SbVSe4, isolated sheet, +1.6% uniaxial strain in its plane, at right angles to a shortest lattice vector, other dimensions held by HSEsol -> calculated band gap 0.00 eV
Nb5C2N3 (R-3m) by r²SCAN (remark: doubtful) -> density of states within about 0.2 eV of the Fermi energy 0.386 states/eV per atom
Bi2SSeTe, isolated sheet, +1.5% biaxial strain in its plane by PBE+D3 (remark: doubtful) -> E_vac − E_CBM 5.20 eV
cubic perovskite cesium lead bromide by GGA-PBE -> average electron effective mass 0.22 mₑ
Hf2RuNi (P4/mmm) by rSCAN -> density of states within about 0.2 eV of the Fermi energy 0.653 states/eV per atom, Fermi velocity averaged over the Fermi surface 4.299 10⁵ m/s
cubic ZrO2 (Fm-3m) by PBE+U -> hole effective mass (harmonic mean over directions) 0.708 mₑ
Mg3B5C (#38), -2.4% biaxial strain in the (010) plane by vdW-DF-cx -> density of states within about 0.2 eV of the Fermi energy 0.144 states/eV per atom
wurtzite boron phosphide by PET-OMAD-S (machine-learned potential) -> mean atomic volume 11.6 Å^3/atom [measured: BP (F-43m): volume 11.68 Å³/atom (diffraction)]